Computed values

Task: estimate the r2SCAN result for wurtzite beryllium telluride (P6_3mc, hexagonal).
Answer: highest piezoelectric coupling k² for thickness-longitudinal vibration 1.3 %, maximum longitudinal piezoelectric strain coefficient 3.0 pC/N, e33,max 0.37 C m⁻², maximum effective transverse piezoelectric coefficient e31,f 0.21 C m⁻², largest g33 over all crystal orientations 40.2 mV m/N and max. harvester FoM e31,f²/ε 0.6 GPa

Q: What does HSE06+D3 give for CaBiO2Cl (Pnma, orthorhombic)?
A: The ΔEf is -2.1 eV atom⁻¹.

Task: estimate the r2SCAN result for Ni2Be2P (I4mm, tetragonal).
Answer: density ρ 5.73 g/cc, energy above the convex hull of competing phases 173 meV per atom, atomisation energy per atom 4.34 eV atom⁻¹ and DOS at EF 0.36 per eV per atom

Task: estimate the r2SCAN's bands fitted to HSE06's (with spin-orbit coupling) result for NaBiSe2 (Fd-3m, cubic) (temperature: 600, bands: hse06, carriers: electrons, doping: 19).
Answer: energy gap Eg of the band structure used, at the HSE06+SOC level 1.38 eV

Task: estimate the r2SCAN result for SrCu9Al4 (I4/mcm, tetragonal).
Answer: bulk modulus 113 GPa

Q: What does strained cells' stresses (r2SCAN) give for CuGaSnTe4 (I-4, tetragonal) (temperature: 600, bands: hse06, carriers: electrons, doping: 19)?
A: The longitudinal modulus used as AMSET input is 57 GPa.

Q: What does r2SCAN+rVV10 give for CdZn3(CN2)4 (I-42m, tetragonal)?
A: The orientation-averaged dn/dp is 5.20 10⁻³ per GPa, the largest stress-optical coefficient is 94.7 per TPa, the maximum M2 (longitudinal acoustic mode) is 3.23 10⁻¹⁵ s³/kg and the max. Brillouin FOM (n⁷p²/ρv) is 210.4 10⁻⁹ m² s/kg.

Task: estimate the HSE06 result for NaAgSb2 (P2_12_12_1, orthorhombic).
Answer: V/N 28 Å^3/atom

Task: estimate the HSE06 result for NiAs-type baria (P6_3/mmc, hexagonal).
Answer: theoretical band gap 3.8 eV
Experimentally, BaO (Fm-3m) has a band gap of 3.95 eV.

Task: estimate the r2SCANh result for Cs2LuGaO4 (P1).
Answer: theoretical band gap 4.0 eV

Q: What does PBEsol give for MnFe3Ni4 (I4/mmm)?
A: The phonon contribution to the resistivity at room temperature along the best-conducting axis is 11.08 micro-ohm cm, the average phonon-limited current spin polarization is 13 %, the absolute value of the average spin polarisation of the phonon-limited current is 13 % and the maximum spin polarization of the phonon-limited current over all directions is 20 %.

Task: estimate the r2SCAN+U result for NiAu2GeO4 (P2/m).
Answer: ΔEf -1.1 eV atom⁻¹

Task: estimate the r2SCAN+DMFT at 600 K result for LiV2O4 spinel (double counting: following, bands: r2scan, kelvin: 600).
Answer: relative change in ρ at one-tenth of the assumed scattering rate 24 % and paramagnetic DMFT electronic thermal conductivity at 600 K 2.9 W m-1 K-1

Task: estimate the r2SCAN result for the (110) surface of Li2In3Ge3 (Imm2).
Answer: E_surf 0.7 J m-2

Task: estimate the HSE06 with independent particles, at long wavelengths result for Li3LaI6 (C2/m) (wavelength: 193).
Answer: n(0) (HSE06, IPA) 2.02 and HSE06 independent-particle birefringence in the long-wavelength limit 0.024

Q: What does G0W0 from HSE06 with spin-orbit coupling give for In2Te3 (indium sesquitelluride) (P-3m1, trigonal) (start: HSE06)?
A: The class margin from G₀W₀ quasiparticle energies is 0.71 eV and the signed inversion gap at the G0W0 level (negative when bands are inverted) is 0.71 eV.

Task: estimate the r2SCAN, for the best-conducting or the mean polarisation result for YW2O6 (Pmc2_1, orthorhombic) (remark: above a zero of ε1 at 0.86 eV that is too damped to count).
Answer: lowest plasmon resonance energy (max-conductivity or avg. polarization) 2.84 eV

Task: estimate the HSE06 result for MgIn4P4Te (R3m).
Answer: theoretical band gap 1.2 eV

Task: estimate the Boltzmann equation in PET-OMat, on a structure that the potential relaxed and DFT didn't result for KTlNd2Te4 (P2/m, monoclinic) (temperature: 300).
Answer: MLIP-BTE ⟨κ_lat⟩ at room temperature 0.77 W m-1 K-1, κL along the highest-κL direction (BTE, MLIP, 300 K) 0.90 W m-1 K-1, LTC in the most thermally resistive direction at room temperature from the phonon Boltzmann equation with MLIP force constants 0.54 W m-1 K-1, max-to-min anisotropy ratio of the phonon thermal conductivity at room temperature from BTE calculations with a machine-learned force field 1.67, average lattice thermal conductivity without isotope scattering at room temperature from the Boltzmann transport equation with a machine-learned interatomic potential 0.78 W m-1 K-1 and mean frequency-normalised phonon linewidth at room temperature from MLIP-based Boltzmann transport 4.01 %

Q: What does r2SCAN+U give for the (210) surface plane of Ba2FeSbO6 (Fm-3m, cubic)?
A: The E_surf is 1.2 J m-2.

Q: What does MPB, on r2SCAN with the gap of HSE06 give for SnGeB6 (Imma, orthorhombic)?
A: The minimum waveguide pitch (two guides, λ = 1550 nm) is 921 nm.

Q: What does r2SCAN, for the best-conducting or the mean polarisation give for Mg2Hg (P6222)?
A: The lowest plasmon resonance energy (max-conductivity or avg. polarization) is 9.77 eV.

Task: estimate the r2SCAN result for InSb2Se4I (C2/m, monoclinic).
Answer: bulk modulus 10 GPa

Q: What does r2SCAN give for SnP (tin monophosphide) (R-3m, rhombohedral)?
A: The V/N is 23 Å^3/atom.